Calculated properties

Crystal  Space group  Case  Method  Remark  Total magnetic moment per atom [Bohr magnetons per atom]  expt.
C16H24Br4CuN2  C2, No. 5  at the lattice parameters of C16H24Cl4CuN2  N12  -  0.02  -
BaNi4InO7  F-43m, No. 216  FM configuration  WC  -  0.69  -
Sr3HfTiMnO9  P3m1, No. 156  -  DFT-PBEsol  -  0.20  -
Sc3CoIn2  P4/mmm, No. 123  pressure: 5 GPa  WC  -  0.01  -
ZrNi7  P-6m2, No. 187  at the lattice parameters of NbNi7  DFT-PBEsol  -  0.14  -
MnZr3O8  R-3m, No. 166  at the lattice parameters of MnRh3O8  DFT-HSE06  -  0.25  -
Cr3Au5  Cmmm, No. 65  +3% biaxial (001) strain at constant perpendicular cell length  DFT-PBEsol  not the ground state  1.55  -
quaternary Heusler MnFeCoGa  F-43m  +1.5% biaxial strain in the (001) plane  DFT-PBEsol  -  0.76  unstrained MnFeCoGa (F-43m): saturation moment per atom = 0.8025 μB (5 K, SQUID magnetometry)
MgFePdPt  Pmma, No. 51  Pmma ordered phase, 100% dissimilar pairs  DFT-PBEsol  -  0.87  -
Fe2Pt5Ni2Si  P4/mmm  -  PBEsol+SOC  doubtful  0.81  -
L12 VPd3  -  +1% biaxial (001) strain at constant perpendicular cell length  WC  -  0.32  -
ErLi2Au3  P4/mmm, No. 123  -  DFT-HSE06  not the ground state  0.52  -
CaFeAs2O6  R3, No. 146  -  DFT-r2SCAN  -  0.40  -
FeCo8  I4/mmm, No. 139  uniaxial strain ∥ [100]: -1.6%  DFT-PBEsol  -  1.70  -
Rh4Co5Ni  P-6m2, No. 187  uniaxial strain ∥ [11-20]: +2%  BEEF-vdW  -  1.07  -
FeCoIn  P3m1  -  DFT-r2SCAN  -  1.28  -
BaMnO2  P3121, No. 152  -  DFT-HSE06  -  1.25  -
ScMn2Ga4  I4/mmm, No. 139  -  r²SCAN+SOC  -  0.81  -
La2Ni3MnSi4  P-4m2, No. 115  at the lattice parameters of La2Ni3MnGe4  DFT (LDA)  -  0.25  -
FeCoSi  P63/mmc  -  DFT-PBEsol  -  0.72  -
H4CrO2Cl2  C2/m, No. 12  magnetic ordering: UUD  DFT (LDA)  -  0.15  -
Ir7Co  Fm-3m, No. 225  -  DFT-r2SCAN  -  0.42  -
infinite-layer SrNiO2  -  -  DFT-r2SCAN  -  0.25  -
Fe4Co4SiGe3  Cm, No. 8  -  DFT-PBEsol  -  0.83  -
RbKMoCl4Br2  C2, No. 5  uniaxial strain ∥ [001]: -1.2%  DFT-PBEsol  -  0.22  -
TiVO4  I41md, No. 109  +2% [100] uniaxial strain, lateral dimensions fixed  AM05  -  0.17  -
NdSCl  P4/nmm, No. 129  -  LDA (VWN)  -  1.00  -
RaSrCaFeS6  F-43m  spins alternating (111) planes  DFT-HSE06  -  0.00  -
KUCuS3  Cmcm  +1% uniaxial strain along [001]  PBEsol+SOC  -  0.28  -
Nb6Fe7  R-3m, No. 166  at the lattice parameters of Nb6V7  DFT-r2SCAN  -  1.24  -
trigonal FeGa2S4  -  AFM stacking of FM (0001) layers  rev-vdW-DF2  -  0.00  -
PbFCl-type GdOCl  -  uniaxial strain ∥ [001]: -1.5%  DFT-r2SCAN  -  2.33  -